Calculated properties

* Fe2Pt3Mn3 [P4mm, tetragonal]: MACE-MPA-0 (machine-learned potential) compression modulus 110 GPa
* Y2Zr2O5Se2 [I4/mmm, tetragonal], at 4 GPa: LDA computed energy band gap 1.34 eV
* alpha-V2O5, at 2 GPa: PBE+U+D3(BJ)-ATM V/N 12.5 Å^3/atom; vs experiment: V2O5 (Pmmn) at ambient pressure: volume = 12.91 Å³/atom (diffraction)
* SrPb2TeO6 [Fm-3m, cubic]: PBEsol V/N 15.2 Å^3/atom
* LaB6 [Pm-3m, cubic], at 7.5 GPa: PBEsol N(E) within ~0.2 eV of EF 0.119 states/eV per atom
* AgCo [P-6m2, hexagonal]: PBE (remark: doubtful: it includes the strain energy of another functional's geometry) formation energy 0.46 eV per atom
* high tridymite (SiO2): PET-MAD-S 1.6 (machine-learned potential) V/N 16.9 Å^3/atom; vs experiment: volume = 15.23 Å³/atom (diffraction)
* HfO2 [Pca21, orthorhombic], +3% biaxial strain in the (001) plane: GW (G₀W₀@PBEsol) computed Eg (direct) 6.321 eV; vs experiment: unstrained HfO2 (monoclinic, P21/c): smallest direct gap = 5.61 eV (powder, 300 K, diffuse reflectance)
* ScCoP [Pnma, orthorhombic]: PBE V/N 13.7 Å^3/atom
* Sc2InGaO6 [R3, rhombohedral]: HSE06 computed energy band gap 4.96 eV
* HgTlTe [Pnma, orthorhombic]: PET-MAD-S 1.6 (machine-learned potential) (remark: doubtful: it relaxed to a cell whose proportions differ from the given one's by over 8%; without LO-TO splitting) top zone-centre optical mode 92 cm⁻¹
* Hg3AsSe4I [P63mc, hexagonal], at 1.5 GPa: PBEsol hole effective mass mh* harmonically averaged over directions 0.953 m_e
* HfZr [P-6m2, hexagonal], +3% biaxial strain in the (0001) plane: PBE V/N 23.8 Å^3/atom
* ZrPtS2Se2, ultrathin sheet, -0.75% biaxial strain in its plane: PET-OMat-S (machine-learned potential) E_strained − E_unstrained 0.978 meV atom⁻¹, average in-plane stress σ2D (+ tensile, − compressive) -0.567 N/m
* In2GaAlAs4 [Cm, monoclinic], on the lattice of In2GaAlP4: vdW-DF computed energy band gap 1.04 eV
* ZnCdSn4O6 [Cm, monoclinic]: PBE computed Eg (direct) 1.435 eV
* NbTiMoN3 [Amm2, orthorhombic], +1.6% biaxial strain in the (001) plane: LDA V/N 10.1 Å^3/atom
* RuZr2N3 [P-3m1, trigonal]: PET-OMAD-S (machine-learned potential) lowest optical-branch frequency at the BZ center (negative for an imaginary mode) 137.6 cm⁻¹
* 2H-CuInO2 [P63/mmc, hexagonal], +3% uniaxial strain along [0001]: mBJ (remark: doubtful) hole effective mass mh* harmonically averaged over directions 3.823 m_e
* Ba2SnTiO6 [P4/mmm, tetragonal], +0.8% biaxial strain in the (001) plane: PBE strain perpendicular to the (001) plane -0.547 %
* Ga3AlN4 [Pm, monoclinic], at 4 GPa: PBEsol length of lattice vector a 5.112 angstrom, unit cell dimension b 3.146 angstrom, lattice constant c 5.445 angstrom, mass density 5.541 g/cm³, nearest-neighbor distance averaged over all atoms 1.907 angstrom, shortest Al–neighbor distance in the first coordination shell 1.883 angstrom
* MgCdNF [P-6m2, hexagonal], at 5 GPa: PBEsol V/N 13.9 Å^3/atom
* InGaZnO4 [R3m, rhombohedral], +2.4% biaxial strain in the (0001) plane: PBEsol V/N 12.0 Å^3/atom
* Ta2O5 [Cm]: r2SCAN V/N 12.9 Å^3/atom; vs experiment: Ta2O5 (Pmmm): volume = 12.73 Å³/atom (diffraction)